r2SCAN+U gives YScVO4 (space group Pnma, #62) a volume of 11.5 Å³ per atom. r2SCAN+U predicts that CdGaMoO4 (space group R3m, #160) has a volume of 12.5 Å³ per atom. DFT-r2SCAN predicts that CaPt3P2F2 (space group C2/m, #12) (NM calculation) has a volume of 15.3 Å³ per atom. DFT-r2SCAN gives Li2BeGeO4 (space group I-4, #82) a volume of 9.3 Å³ per atom. DFT-r2SCAN gives Ga2ZrO3 (space group P21/c) a volume of 13.7 Å³ per atom. DFT-r2SCAN gives Y2Sc3Ni3 (space group Pbcm, #57) a volume of 20.1 Å³ per atom. r2SCAN+rVV10 predicts that Pb3InSe3Br (space group Pm-3m) has a volume of 29.2 Å³ per atom. r2SCANh predicts that majindeite (Mg2Mo3O8) has a volume of 10.8 Å³ per atom. In the lab, it shows a volume of 10.93 Å³/atom (293 K, diffraction). DFT-HSE06 gives NaAlGe2P4 (space group I-4, #82) a volume of 21.8 Å³ per atom. r2SCAN+U+rVV10 gives Fe2O3 (space group C2/m, #12) a volume of 11.1 Å³ per atom. As measured, Fe2O3 (R-3c) has a volume of 10.04 Å³/atom (diffraction). DFT-r2SCAN predicts that Co4PtZn4 (space group I4/mmm) has a volume of 12.6 Å³ per atom. DFT-r2SCAN predicts that Hf2GeO6 (space group P-1) has a volume of 11.0 Å³ per atom. r2SCAN+rVV10 predicts that Bi2Cu2O5 (space group P42/m) has a volume of 13.3 Å³ per atom. DFT-r2SCAN predicts that CrIrO5 (space group C2, #5) has a volume of 10.1 Å³ per atom. r2SCAN+rVV10 predicts that ScGaTe2Se (space group P-3m1, #164) has a volume of 29.2 Å³ per atom. DFT-r2SCAN gives Ag2MgO2 (space group Ibam, #72) a volume of 17.5 Å³ per atom. r2SCAN+rVV10 predicts that YBiIn2O6 (space group R3, #146) has a volume of 13.8 Å³ per atom. DFT-r2SCAN predicts that Hf2NbFe (space group P4/nmm) has a volume of 18.3 Å³ per atom. DFT-r2SCAN predicts that Y2O3 (space group R-3c, #167) (NM calculation) has a volume of 14.6 Å³ per atom. When Y2O3 (Ia-3) is measured, the volume is 14.81 Å³/atom (diffraction). r2SCAN+rVV10 gives Mn2Sc2S5 (space group C2/m, #12) a volume of 20.8 Å³ per atom. r2SCAN+rVV10 predicts that Ga(C2N3)(CN2) (space group Pnma, #62) has a volume of 14.9 Å³ per atom. DFT-r2SCAN gives RbAu (space group Pm-3m, #221) a volume of 34.3 Å³ per atom. As measured, it has a volume of 34.41 Å³/atom (293 K, diffraction). DFT-r2SCAN predicts that ZrTi2C3 (space group P-3m1, #164) has a volume of 11.1 Å³ per atom. r2SCAN+U predicts that Li4Pb3Ni3Nb2O16 (space group P1, #1) has a volume of 12.1 Å³ per atom.